DFT results

- Sc<sub>5</sub>AlN<sub>6</sub> (Cmmm): DFT-r2SCAN a 4.465 Å, b lattice parameter 13.27 Å, unit-cell edge length c 4.463 Å, ρ 4.217 g cm⁻³, average nearest-neighbor distance 2.168 Å, shortest interatomic distance 2.097 Å
- VCuGa2 (P4/mmm), neutral Ga vacancy, 32-atom cell: DFT-HSE06 N(E) within ~0.4 eV of E<sub>F</sub> 0.301 states/eV per atom
- CuIn<sub>5</sub>S<sub>4</sub>Se<sub>4</sub> (P-42m), Sb dopant on a Se site, 1 out of 8: DFT-HSE06 theoretical widest band gap in the vicinity of the Fermi level 1.004 eV, theoretical energy gap between occupied and unoccupied states 0.000 eV [measured: CuIn5S4Se4 (phase not stated): band gap = 1.3 eV (film, spray-pyrolysed)]
- ScGaNb2O8 (P-1): MACE-MPA-0 (machine-learned potential) volume per atom 11.6 A^3/atom
- K<sub>2</sub>B<sub>2</sub>S<sub>7</sub> (P-1), neutral K vacancy, 44 atoms per supercell: DFT (LDA) (remark: doubtful: the moment doesn't fit the electron count, so bands are partly filled on this k-mesh) net spin magnetic moment per cell 0.586 Bohr magnetons, maximum local spin moment 0.076 Bohr magnetons
- B1 InAs, (001) surface, film 11.3 angstroms in thickness: DFT-HSE06 (remark: doubtful) N(E) within ~0.2 eV of E<sub>F</sub> 0.434 states/eV per atom
- Ca<sub>3</sub>Mg<sub>4</sub>Ge<sub>4</sub> (C2/m), Al dopant on a Ge site (6-fold site), 1 out of 12: optPBE-vdW (remark: doubtful: it includes the strain energy of another functional's geometry) substitutional energy 1.06 eV
- Ag3Zn3In (P63/m), (0001) surface, 7.0 Å film: DFT-PBEsol surface energy σ 0.83 J m-2
- Pt5Se9Te (Cm), sheet, 1 layer: r2SCAN+D3(BJ) cleavage energy E<sub>cl</sub> 0.43 J m-2
- TaW<sub>3</sub>Se<sub>6</sub>Te<sub>2</sub> (P-6m2), Fe dopant on a W site (next to 3 Se and 3 Te), 1 out of 9: r2SCAN+rVV10 (remark: doubtful: the cells may be in different spin or electronic states, so their differences needn't come from the stated change) substitutional energy 1.79 eV
- WVO4 (P-421m), (001) surface, 11.1 Å film: DFT-HSE06 (remark: doubtful) theoretical bandgap 0.50 eV
- Ba<sub>2</sub>Sc<sub>2</sub>Au<sub>2</sub>Te<sub>3</sub>Se<sub>3</sub> (Pm): DFT-HSE06 volume per atom 28.9 A^3/atom
- B19 WIr: DFT-HSE06 (remark: doubtful: it includes the strain energy of another functional's geometry) ΔH<sub>f</sub> -0.33 eV per atom
- Fr2KI3 (P-3m1): TPSS (remark: doubtful: it includes the strain energy of another functional's geometry) ΔH<sub>f</sub> -1.61 eV per atom
- MgLaPdSi<sub>2</sub> (I-4m2): HSE03 N(E) within ~0.4 eV of E<sub>F</sub> 0.224 states/eV per atom
- Ba<sub>2</sub>AgZn<sub>3</sub> (Fmmm), Cd dopant on an Ag site, 1 out of 4: PET-MAD-S 1.6 (machine-learned potential) substitutional energy 0.04 eV
- La<sub>4</sub>Cu<sub>2</sub>O (I4/mmm), (100) surface, film 9.8 angstroms in thickness: HISS N(E) within ~0.2 eV of E<sub>F</sub> 0.707 states/eV per atom
- Cs<sub>2</sub>LiFeCl<sub>6</sub> (Fm-3m), (110) surface, film 10.6 angstroms in thickness: DFT-HSE06 (remark: not the ground state) maximum local spin moment 4.187 Bohr magnetons
- MoNi<sub>2</sub>Al (P4/mmm), Mn dopant on a Mo site, 1 out of 8: DFT-r2SCAN N(E) within ~0.4 eV of E<sub>F</sub> 0.700 states/eV per atom, spin polarization near E<sub>F</sub> -4.31 %, net spin magnetic moment per cell 3.271 Bohr magnetons, maximum local spin moment 3.677 Bohr magnetons
- RbLi2F3 (I4/mmm), (100) surface, 9.6 Å thick layer: r2SCAN+D3(BJ)-ATM surface energy σ 0.59 J m-2
- θ-Al<sub>2</sub>O<sub>3</sub>, Ge dopant on an Al site (6-fold site), 1 out of 12: B3LYP theoretical widest band gap in the vicinity of the Fermi level 3.288 eV, theoretical energy gap between occupied and unoccupied states 1.651 eV, net spin magnetic moment per cell 1 Bohr magnetons, maximum local spin moment 0.384 Bohr magnetons [measured: undoped Al2O3 (θ, C2/m): band gap = 7.4 eV]
- Ba2ZnAl2 (Immm), (010) surface, 10.3 Å film: vdW-DF (remark: doubtful: it includes the strain energy of another functional's geometry) surface energy σ 0.85 J m-2
- Ag<sub>2</sub>FeSnS<sub>4</sub> (Pmn2<sub>1</sub>): DFT-PBEsol (remark: not the ground state) volume per atom 22.0 A^3/atom [measured: Ag2FeSnS4 (I-42m): volume = 22.57 Å³/atom (diffraction)]
- Sc<sub>3</sub>Ru<sub>2</sub>Cu (P4/mmm), (110) surface, film 6.8 angstroms in thickness: DFT-r2SCAN (remark: doubtful) N(E) within ~0.2 eV of E<sub>F</sub> 0.842 states/eV per atom
- GeSi5 (Pmn21), N substituting for Ge, 1 in 4: DFT (LDA) substitutional energy 0.49 eV
- Sn<sub>2</sub>Ge<sub>6</sub>SeTe<sub>7</sub> (P1): DFT (LDA) theoretical widest band gap in the vicinity of the Fermi level 0.345 eV, theoretical energy gap between occupied and unoccupied states 0.345 eV
- ZrTi<sub>3</sub>C<sub>2</sub>S<sub>2</sub> (P3m1), (11-20) surface, film 6.5 angstroms in thickness: DFT (LDA) N(E) within ~0.2 eV of E<sub>F</sub> 0.583 states/eV per atom
- YRh<sub>3</sub>B<sub>2</sub> (P6/mmm), N dopant on a B site, 1 out of 12: DFT-r2SCAN N(E) within ~0.4 eV of E<sub>F</sub> 0.355 states/eV per atom
- hexagonal PdTe: DFT (LDA) volume per atom 21.0 A^3/atom [measured: volume = 21.17 Å³/atom (diffraction)]
- Cu<sub>4</sub>As (I4/m), (110) surface, film 12.3 angstroms in thickness: PBEsol+D3(BJ) theoretical bandgap 0.00 eV
- BaCuBi (P-6m2), Cd substituting for Cu, 1 in 8: DFT (LDA) substitutional energy 0.00 eV
- Sc<sub>2</sub>PtSn (P4/mmm), (110) surface, film 6.9 angstroms in thickness: DFT-PBEsol work function 3.79 eV